Computed values

Within HSE03, Au<sub>3</sub>Ag [Cmmm] is found to have a calculated band gap of 0.00 eV.
Within HSE, TiNbGaAl [Pmmm] (under biaxial strain of +2% in the (100) plane, other dimensions fixed) is found to have a calculated band gap of 0.00 eV.
Within GGA-PBEsol, Ca4ZnSe5 [I-4m2] is found to have a calculated band gap of 1.97 eV.
Y2IrSi [Amm2] was studied in HISS, where its calculated band gap equals 0.00 eV.
SnPb<sub>3</sub>F<sub>4</sub>Br<sub>4</sub> [Cm] was studied in r2SCAN+rVV10 (remark: doubtful: the cells may differ in a second way, such as a distortion that only some of them made, so their differences needn't come from the stated change), where its calculated band gap equals 3.05 eV.
Within GGA-PBEsol, TiGeO<sub>4</sub> [P2<sub>1</sub>2<sub>1</sub>2] is found to have a calculated band gap of 2.15 eV.
Cs<sub>2</sub>POF<sub>5</sub> [I4mm] was studied in r²SCAN, where its calculated band gap equals 5.32 eV.
antifluorite Na2Se [Fm-3m] was studied in GGA-PBEsol, where its calculated band gap equals 2.01 eV.
Within BEEF-vdW, TiAu<sub>3</sub> [Fmmm] is found to have a calculated band gap of 0.00 eV.
CaCuNiP<sub>2</sub> [I-4m2] was studied in r²SCAN, where its calculated band gap equals 0.00 eV.
BaZnO<sub>2</sub> [Cmcm] was studied in r2SCAN+D4, where its calculated band gap equals 2.82 eV.
KRb₃Sr₄BiAs₃ [No. 107] was studied in HSE, where its calculated band gap equals 1.33 eV.
Sb2AsS2 [C2/m] (at 3 GPa) was studied in optB88-vdW, where its calculated band gap equals 0.00 eV.
Within AK13, ordered ZnS<sub>0.4</sub>Se<sub>0.2</sub>Te<sub>0.4</sub> [R3m] (+1.5% [1-100] uniaxial strain, lateral dimensions fixed) is found to have a calculated band gap of 1.54 eV.
Within HISS, Ag<sub>3</sub>Au<sub>3</sub>H<sub>4</sub>F<sub>2</sub> [Cm] is found to have a calculated band gap of 1.34 eV.
ordered HgSe<sub>0.5</sub>Te<sub>0.5</sub> [Pmmn] (constrained to the Sn<sub>2</sub>SeTe lattice) was studied in GGA-PBEsol, where its calculated band gap equals 0.00 eV.
NaSc₂BiO₆ [R3, rhombohedral] was studied in GGA-PBEsol, where its calculated band gap equals 1.77 eV.
Within r2SCAN+rVV10, SnCd4Se4Te [R3m] (on the lattice of SnGe4Se4Te) is found to have a calculated band gap of 0.00 eV.
Within PBEsol+DMFT, MnTe [P63mc] (on the lattice of CdTe) is found to have a calculated band gap of 2.21 eV. In the lab, MnTe (P63mc) shows a band gap of 2.5 eV (film, 100 nm, Tauc plot from transmittance and reflectance).
Within r²SCAN, CaAg<sub>2</sub>SiS<sub>3</sub>Se [P1] is found to have a calculated band gap of 0.85 eV.
ZnGa<sub>2</sub>SiN<sub>4</sub> [Pmm2] was studied in r²SCAN, where its calculated band gap equals 1.46 eV.
Within HSE, RbScGeCl₆ [P312, trigonal] is found to have a calculated band gap of 4.40 eV.
Be<sub>2</sub>CuInS<sub>4</sub> [I-42m] was studied in GW (G0W0@PBEsol), where its calculated band gap equals 2.55 eV.
Within AM05, BaLa<sub>2</sub>Cu [P4mm] (constrained to the BaLa<sub>2</sub>Ag lattice) is found to have a calculated band gap of 0.00 eV.